Formula & Space group & measured & Method & Atomic volume [Å3/atom] \\
\hline
K & Fm-3m & K (Im-3m): volume 71.77 Å³/atom (66 K, diffraction) & r²SCAN & 76.8 \\